Simulation summary

B1 hafnium nitride by SevenNet-0 (machine-learned potential) -> bulk elastic modulus 280 GPa [experimental value: bulk modulus 260 GPa]
ordered Hg₀.₅Mg₀.₅Se (space group P3m1, #156) by PET-OMat-S (machine-learned potential) -> average volume per atom 28.9 Å³ per atom